When Rb4PCl (P-6m2) is calculated with PBE+D3(BJ), the formation energy from the elements is -0.8 eV atom⁻¹. When ordered Ni2Ge0.5Si0.5 (Pmc21) (ε_biax = -2.4% in the (100) plane) is calculated with PET-OMat-S (machine-learned potential), the atomic volume is 11 Å³/atom. We ran HSE on Cd4SSeTe2 (P3m1) (P3m1 order with 10% unlike pairs) (remark: doubtful: it includes the strain energy of another functional's geometry) and found that its energy relative to the P3m1 ordering with 20% unlike pairs is -0.905 meV atom⁻¹. When CuSe (P4/nmm) (ε_biax = +2.4% in the (001) plane) is calculated with PBE+D3, the near-Fermi-level density of states (DOS, window half-width ≈ 0.2 eV) is 0.765 states/eV per atom, the strain energy is 5.510 meV atom⁻¹ and the mean in-plane stress (negative in compression) is 1.715 GPa. When antiperovskite Sc3SnC is calculated with PET-OMat-S (machine-learned potential), the incompressibility is 102 GPa. We ran GGA-PBEsol on cubic double perovskite Ba2ZnWO6 (uniaxial strain ε = -1.2% along [110]) and found that its strain energy is 1.140 meV atom⁻¹ and its σ (uniaxial, tension positive) is -2.163 GPa. When CuS2 (Pnnm) is calculated with SevenNet-l3i5 (machine-learned potential) (remark: doubtful: it includes the strain energy of another functional's geometry), the formation energy from the elements is -0.1 eV atom⁻¹. We ran GGA-PBE on ZnGeN2 (P3m1) (uniaxial ε_[11-20] = +2.4%, ε⊥ = 0) and found that its nearest-neighbor distance averaged over all atoms is 1.900 angstrom, its shortest Ge nearest-neighbour distance is 1.803 angstrom and its maximum first-shell Ge–neighbour separation r_max is 2.022 angstrom. When Au5PdSn2 (Pmm2) is calculated with AM05, the near-Fermi-level density of states (DOS, window half-width ≈ 0.2 eV) is 0.305 states/eV per atom. We ran GGA-PBE on ordered CuCl0.25I0.75 (Cm) (sheared by +3.6% between the [001] and [010] axes) and found that its me* is 0.16 mₑ. We ran GGA-PBE on Pb2CGe (P3m1) and found that its near-Fermi-level density of states (DOS, window half-width ≈ 0.2 eV) is 0.398 states/eV per atom. We ran GGA-PBE on SrRuO3 (C2/m) (ε_biax = -2% in the (100) plane) and found that its atomic volume is 13 Å³/atom. When unstrained SrRuO3 (Pnma) is measured, the volume is 12.08 Å³/atom (diffraction).